formula  symmetry  case  functional  remark  result  measured
FeCo3Ni12  Amm2  -  EAM (force field)  -  polycrystalline transverse sound velocity 2.964 km s⁻¹; Debye temperature from elastic constants 443.9 K  -
triclinic Sc6Si2Te3Se  P-1, no. 2  neutral Te vacancy (site 1 of 2), supercell size: 36 atoms  r2SCAN  -  average nearest-neighbor outward relaxation at the defect site -0.011 Å; displacement d_max of the most displaced host atom 0.050 Å  -
tetragonal CrPd4Au4  I4/mmm, no. 139  (110) surface, 11.9-Å-thick slab  HSEsol  not the ground state  computed band gap E_g 0.00 eV  -
monoclinic LaYCrN4  P21/m, no. 11  (100) surface, 10.5-Å-thick slab  HSE06  -  electron affinity 3.70 eV  -
Al2PSb  R3m  -  HSEsol  -  computed band gap E_g 0.94 eV  -
tetragonal NaTaN2  I-42d, no. 122  (110) surface, 11.3-Å-thick slab  PBEsol  -  electron affinity 2.87 eV  -
tetragonal Pd12Ag3Cu  P4/mmm, no. 123  neutral Ag-on-Pd antisite (site 5 of 5), supercell size: 32 atoms  BEEF-vdW  -  density of states within about 0.4 eV of the Fermi energy 0.911 states/eV per atom  -
rhombohedral Sc2TeSe  R3m, no. 160  -  HSE06  -  C33 147.4 GPa; C44 58.59 GPa; isotropic Poisson ratio (VRH) 0.253  -
monoclinic InAl3PSb3  Pm, no. 6  -  HSE06  -  mean atomic volume 28.2 Å³/atom  -
InAlSb2  P-4m2  (100) surface, 20.2 Å film  PBEsol+D3  doubtful: it includes the strain energy of another functional's geometry  surface energy per unit area 0.69 J/m^2  -
Ti3TaGa2C2  P3m1  Cl substituting for C (next to 6 Ti), 1 in 8  PBEsol  -  density of states within about 0.4 eV of the Fermi energy 0.383 states/eV per atom  -
triclinic Cu2HfSSe2  P-1, no. 2  neutral S vacancy, 24-atom simulation cell, with respect to the elemental phases  HSE06  doubtful: it includes the strain energy of another functional's geometry  ΔE_f 4.08 eV  -
orthorhombic Ca4PdN2  Cmcm, no. 63  Sc substitutional on Ca (4-fold site), 1 out of 16  r²SCAN+D3(BJ)-ATM  -  computed maximum bandgap in the neighbourhood of the Fermi energy 0.441 eV; computed E_LUMO − E_HOMO 0.000 eV  -
SnGe2C  P-6m2  neutral Ge vacancy (next to 4 Ge), 32-atom cell  r2SCAN  -  average nearest-neighbor outward relaxation at the defect site -0.269 Å; displacement d_max of the most displaced host atom 0.377 Å  -
rhombohedral Ga3Al4N7  R-3m, no. 166  -  PBEsol  -  ΔH_f -0.83 eV/atom  -
orthorhombic Hf3AlN  Cmcm, no. 63  -  r²SCAN+D3(BJ)-ATM  -  computed band gap E_g 0.00 eV  -
orthorhombic MoPd2  Cmcm, no. 63  (100) surface, 16.4-Å-thick slab  r2SCAN  -  density of states within about 0.2 eV of the Fermi energy 0.806 states/eV per atom  -
FeB-type zirconium monogermanide  -  Ta substitutional on Zr, 1 out of 16  r2SCAN  -  substitution energy 1.72 eV  -
Mo4GaGeC2  P-6m2  (11-20) surface, 7.7 Å film  r2SCAN  -  mean distance to the closest neighbouring atom 2.197 Å; film thickness measured between the outermost atomic centers 6.603 Å; minimum nearest-neighbour distance 1.996 Å  -
Y2SnN  R-3m  -  r2SCAN  -  computed band gap E_g 0.00 eV  -
Sn6SiGe7  R3m  Pb substituting for Sn (site 3 of 6), 16.7% Pb  PBEsol  -  density of states within about 0.4 eV of the Fermi energy 0.138 states/eV per atom  -
hexagonal IrCo6  P-6m2, no. 187  -  PBEsol  -  C13 130.8 GPa; C33 438.9 GPa; C44 108.0 GPa; largest atomic spin magnetic moment 1.675 μB; isotropic Poisson ratio (VRH) 0.284  -
monoclinic VPd6CuAu  Cm, no. 8  -  HSE06  doubtful: it includes the strain energy of another functional's geometry  ΔH_f -0.26 eV/atom  -
monoclinic ScGaAl8N10  C2/m, no. 12  -  HSE06  -  ΔH_f -1.30 eV/atom  -
tetragonal CrPO5  P4/n, no. 85  atomically thin sheet, thickness 1 layer  HISS  -  electron affinity 5.23 eV  -
cubic V6SnGe  Pm-3, no. 200  Sb substitutional on Sn, 1 out of 4  r2SCAN  -  substitution energy -0.71 eV  -
In3Bi3Se3S5  P1  -  PET-OMAD-S (machine-learned potential)  -  G_VRH 10.89 GPa; Hill Young's modulus E_H 30.52 GPa; highest Gamma-point phonon wavenumber of the calculated cell 272.6 cm^-1; alloy formation enthalpy from the R-3m parent compounds In3Bi3Se8 and In3Bi3S8 4.969 meV atom⁻¹; isotropic Poisson ratio (VRH) 0.401; v_L (polycrystal) 3.352 km s⁻¹  -
trirutile-type magnesium ditantalate  -  Ge substitutional on O (site 1 of 2), 1 out of 24  DSH  -  computed maximum bandgap in the neighbourhood of the Fermi energy 2.808 eV; computed E_LUMO − E_HOMO 1.990 eV  MgTa2O6 (P42/mnm): optical gap = 4.28 eV (at an unstated temperature, from the absorption edge in transmission, on a single crystal)
LiCdBO3  P-6  In substituting for Cd, 1 in 6  PET-OMat-S (machine-learned potential)  -  substitution energy 0.30 eV  -
hexagonal TiPdIn  P-62m, no. 189  (10-10) surface, 4.4-Å-thick slab  PBEsol  -  mean distance to the closest neighbouring atom 2.664 Å; film thickness measured between the outermost atomic centers 3.267 Å; minimum nearest-neighbour distance 2.617 Å  -
trigonal CdGeTeO6  P312, no. 149  -  MACE-MPA-0 (machine-learned potential)  -  C44 35.47 GPa; isotropic Poisson ratio (VRH) 0.309; v_L (polycrystal) 5.519 km s⁻¹; polycrystalline transverse sound velocity 2.904 km s⁻¹; Debye temperature from elastic constants 416.4 K  -
tetragonal CaMg2Cu2  I4/mmm, no. 139  Zn substitutional on Cu, 1 out of 10  HSE12s  -  density of states within about 0.4 eV of the Fermi energy 0.403 states/eV per atom  -